DyAuIn (P-62m): calculated and measured properties

Volume
- experiment: 22.18 Å³/atom (diffraction)
- calculated, GGA-PBEsol: 22 Å³/atom
- calculated, GGA-PBE: 23.14 Å³/atom
- calculated, r²SCAN: 22.6 Å³/atom